{"formula": "Rh3Sn7", "sg": "Im-3m", "case": "neutral Sn vacancy (7-fold site), 40-atom cell, Sn-rich", "xc": "DFT (PBEsol)", "remark": "doubtful", "formation energy [eV]": 0.68}
{"formula": "Al4Te4BrClI2", "sg": "P1", "xc": "DFT-LDA", "hole mass (harmonic mean over directions) [m_e]": 0.679}
{"formula": "Pt4Pd5In4", "sg": "P-1", "xc": "r2SCAN-L", "density of states within about 0.4 eV of the Fermi level [states/eV per atom]": 0.419}
{"formula": "(11-20) InAl3As2Sb2 surface", "sg": "P3m1", "case": "t_film = 8.5 Å", "xc": "r2SCAN meta-GGA", "surface energy [J/m2]": 0.46}
{"formula": "(010) Ga4BNP4 surface", "sg": "Cm", "case": "t_film = 3.6 Å", "xc": "DFT (PBEsol)", "ionization potential [eV]": 5.55}
{"formula": "Hf2RhZn", "case": "slab cut parallel to the (110) plane, roughly 9 Å in thickness, outermost Rh sites occupied by Cu", "xc": "DFT (PBEsol)", "work function [eV]": 4.27}
{"formula": "(110) YZrZn2 surface", "sg": "P4/mmm", "case": "t_film = 9.6 Å", "xc": "HSE06 hybrid DFT", "work function [eV]": 3.52}
{"formula": "Ta2VW3", "sg": "P4/mmm", "case": "neutral W vacancy defect (14-fold site), supercell of 24 atoms", "xc": "r2SCAN meta-GGA", "density of states within about 0.4 eV of the Fermi level [states/eV per atom]": 0.857}
{"formula": "Na2AgPbCl6", "sg": "R3", "case": "neutral Ag on the Na site (site 2 of 2), supercell of 30 atoms", "xc": "DFT-LDA", "density of states within about 0.4 eV of the Fermi level [states/eV per atom]": 0.396}
{"formula": "CrSeBr", "case": "Sb-for-Se substitution in a sheet, substitution level 1/12", "xc": "HISS", "computed widest gap near the Fermi level [eV]": 1.292, "computed gap between filled and empty levels [eV]": 1.292, "net spin moment of the cell [μB]": 37, "largest spin moment on one atom [μB]": 3.367}
{"formula": "Sn6Sb2TeSe3", "sg": "P-1", "case": "S-for-Se substitution (site 2 of 2), substitution level 1/9", "xc": "HSE06 hybrid DFT", "remark": "doubtful: the cells may differ in a second way, such as a distortion that only some of them made, so their differences needn't come from the stated change", "substitution energy [eV]": -0.07}
{"formula": "Zr4CoNiPt2", "sg": "Pm", "xc": "SCAN", "remark": "doubtful: it includes the strain energy of another functional's geometry", "formation energy [eV/atom]": -0.91}
{"formula": "Y2Pd5SiGe", "sg": "P4mm", "xc": "MACE-MPA-0 (machine-learned potential)", "transverse speed of sound in a polycrystal [km/s]": 2.241, "elastic Debye temperature [K]": 287.3}
{"formula": "Ba8Rh3Ag", "sg": "R-3m", "case": "neutral Rh vacancy, 24-atom cell, from the pure elements", "xc": "optB88-vdW", "remark": "doubtful: it includes the strain energy of another functional's geometry", "formation energy [eV]": -0.44}
{"formula": "VIr8Ni2", "sg": "P-1", "case": "Pd-for-Ir substitution (site 4 of 4), substitution level 1/24", "xc": "HSE06 hybrid DFT", "density of states within about 0.4 eV of the Fermi level [states/eV per atom]": 0.688}
{"formula": "(110) CdZnS2 surface", "sg": "I-42d", "case": "t_film = 6.0 Å", "xc": "HSE12s", "computed smallest direct gap [eV]": 3.158}
{"formula": "NaCrSe2", "sg": "R3m", "case": "As-for-Se substitution (site 2 of 2), substitution level 1/14", "xc": "SevenNet-0 (machine-learned potential)", "substitution energy [eV]": 1.62}
{"formula": "Ta2Pd9Zn", "sg": "P4/mmm", "case": "neutral Pd on the Ta site, 24 atoms per supercell, pure elements as reference", "xc": "r2SCAN+SOC", "remark": "doubtful: it includes the strain energy of another functional's geometry", "formation energy [eV]": 1.72}
{"formula": "(100) Rh3Al surface", "sg": "I4/mmm", "case": "t_film = 7.6 Å", "xc": "HSE06 hybrid DFT", "work function [eV]": 4.86}
{"formula": "Y2Pt2Sn", "sg": "P4/mbm", "xc": "DFT (PBEsol)", "density of states within about 0.4 eV of the Fermi level [states/eV per atom]": 0.523}
{"formula": "(001) Ag4Al5 surface", "sg": "P-1", "case": "t_film = 13.5 Å", "xc": "r2SCAN meta-GGA", "computed band gap [eV]": 0.00}
{"formula": "YHfNi2Al4", "sg": "Amm2", "case": "neutral Y vacancy defect, supercell of 32 atoms", "xc": "r2SCAN meta-GGA", "mean outward shift of the defect site's first shell of neighbours [Å]": -0.080, "largest shift of a host atom [Å]": 0.153}
{"formula": "V5Se4", "sg": "I4/m", "xc": "r2SCAN meta-GGA", "lattice constant a [Å]": 9.262, "lattice constant c [Å]": 3.344}
{"formula": "(11-20) HfZr2TiN4 surface", "sg": "P-6m2", "case": "t_film = 4.6 Å", "xc": "HISS", "density of states within about 0.2 eV of the Fermi level [states/eV per atom]": 0.512}
{"formula": "L10 VRh", "xc": "r2SCAN meta-GGA", "density of states within about 0.2 eV of the Fermi level [states/eV per atom]": 1.028, "mean Fermi velocity [10⁵ m/s]": 4.612}
{"formula": "Nb2TiC3", "sg": "C2/m", "xc": "r2SCAN+D3(BJ)", "computed band gap [eV]": 0.00}
{"formula": "(10-10) HfPdAs surface", "sg": "P-62m", "case": "t_film = 23.0 Å", "xc": "r2SCAN+SOC", "work function [eV]": 3.95}
{"formula": "Mg3Zr4", "sg": "P6_3/m", "case": "Sn-for-Mg substitution, substitution level 1/12", "xc": "HSE06 hybrid DFT", "density of states within about 0.4 eV of the Fermi level [states/eV per atom]": 0.571}
{"formula": "(001) LaScO3 surface", "sg": "P2_1/m", "case": "t_film = 19.2 Å", "xc": "HISS+SOC", "ionization potential [eV]": 6.75}
{"formula": "MgCuSnS4", "sg": "Imma", "case": "Sb-for-Mg substitution, substitution level 1/4", "xc": "WC", "density of states within about 0.4 eV of the Fermi level [states/eV per atom]": 0.410}
{"formula": "Na3Sn2F6Cl", "sg": "R-3c", "experiment": "optical gap 3.88 eV (UV-vis-NIR diffuse reflectance edge)", "xc": "TPSSh", "computed widest gap near the Fermi level [eV]": 4.078, "computed gap between filled and empty levels [eV]": 4.078}
{"formula": "In3GaAl3P7", "sg": "R3m", "case": "Mg-for-In substitution (site 1 of 3), substitution level 1/9", "xc": "HSE06 hybrid DFT", "computed widest gap near the Fermi level [eV]": 1.701, "computed gap between filled and empty levels [eV]": 0.000}